* rhombohedral Ca2MnBr6 (space group R-3, #148): BEEF-vdW heat of formation -1.87 eV/atom
* orthorhombic Re3Ru (space group Imm2, #44), -2.4% uniaxial strain along [001]: r²SCAN density of electronic states g(E) within roughly 0.2 eV on either side of the Fermi level 0.700 states/eV per atom, Fermi velocity averaged over the Fermi surface 5.125 10⁵ m/s, energy relative to the unstrained structure 13.98 meV/atom, stress along the uniaxial loading direction (positive for tension) -12.97 GPa
* tetragonal Ti5Mo4Ir (space group P4/mmm, #123): PET-OMAD-S (machine-learned potential) bulk modulus B 174 GPa
* NaCl-type cadmium telluride, +0.8% uniaxial strain along [001]: CHGNet 0.3.0 (machine-learned potential) atomic volume 28.9 Å3/atom [measured: unstrained CdTe (F-43m): volume = 34.01 Å³/atom (diffraction)]